O8V3Zn2 in P43212; HSE06; volume per atom: 11.1 A^3/atom
Be4NiO5 in Pmn21; r2SCAN; calculated smallest direct gap: 1.73 eV
La3YO6 in C2/m; r2SCAN; density: 6.20 g cm⁻³; energy relative to competing phases: 30 meV/atom; atomisation energy per atom: 6.99 eV atom⁻¹
CaTi2O4-type Fe3O4; r2SCAN+U; volume per atom: 9.9 A^3/atom; vs experiment: Fe3O4 (Fd-3m): volume 10.53 Å³/atom (8 K, diffraction)